Compound, Symmetry, System, Functional, Remark, Result, experiment
CsCl-type RhIn, Pm-3m, -, PBE, -, volume 16.9 Å³/atom, volume 16.32 Å³/atom (diffraction)
wurtzite-derived MgGeN2, -, uniaxial strain ∥ [001]: -1.5%, PBEsol, -, longest distance from Ge to its first shell of neighbours 1.874 Å; mean transverse strain 0.356 %, -
tetragonal ordered Ga0.5Al0.5P, "P-4m2, No. 115", -, r2SCAN+D3(BJ), -, volume 20.3 Å³/atom, -
orthorhombic TaVO5, "Pmm2, No. 25", in the TaNbO5 lattice, HSE06, -, theoretical smallest direct gap 2.205 eV, -
hexagonal SiO2, "P6_222, No. 180", -, r2SCAN, -, theoretical band gap 6.12 eV, "SiO2 (quartz, P3121): band gap 9.0 eV (approximate)"
rhombohedral ordered CdS0.5Se0.5, "R3m, No. 160", biaxially strained by +0.5% in the (0001) plane, PBE, -, volume 28.1 Å³/atom, -
Ga4AlAs5, Imm2, +1.5% uniaxial strain along [010], PBE0@PBE, -, theoretical band gap 1.96 eV, "Al0.2Ga0.8As (alloy, F-43m): band gap 1.76 eV (film, low temperature, -400 mV bias, photocurrent onset)"
tetragonal ordered AlP0.2As0.8, "I-4, No. 82", -, PBE, -, lowest optical phonon at the zone centre (negative if imaginary) 115.5 cm⁻¹, -
Hf2TiVO8, Cm, -2% biaxial strain in the (100) plane, r2SCAN, -, lattice constant a 12.65 Å; lattice constant b 3.789 Å; lattice constant c 6.590 Å; density 6.332 g/cm³; mean distance to the nearest neighbour 1.878 Å; shortest distance from V to its first shell of neighbours 1.759 Å, -
monoclinic In2Al2N3As, "Cm, No. 8", uniaxial strain ∥ [010]: -1.2%, PBEsol, -, longest distance from Al to its first shell of neighbours 2.022 Å; mean transverse strain 0.391 %, -
Pb3C2Ge, P3m1, -, PBE, -, energy of formation 1.16 eV/atom, -
tetragonal AlNbO4, "P-4m2, No. 115", -, PBE, doubtful: the cell is unstable against strain in DFT, elastic constant C11 356.3 GPa; elastic constant C12 254.1 GPa; elastic constant C13 63.19 GPa; elastic constant C33 247.0 GPa; elastic constant C44 -414.5 GPa, -
orthorhombic ordered W0.75Mo0.25Te2, "Pmm2, No. 25", biaxially strained by +3% in the (010) plane, GLLB-SC, -, mean electron mass 0.54 m_e, -
rhombohedral KScO2, "R-3m, No. 166", uniaxial strain ∥ [1-100]: -3%, LDA, -, volume 12.7 Å³/atom, -
orthorhombic Sr2Nb2O7, "Cmc2_1, No. 36", -, SevenNet-l3i5 (machine-learned potential), -, energy of formation -2.86 eV/atom, -
monoclinic ordered In0.75Ga0.25N, "C2/m, No. 12", biaxially strained by -1.6% in the (001) plane, GFN1-xTB (tight binding), -, volume 13.1 Å³/atom, -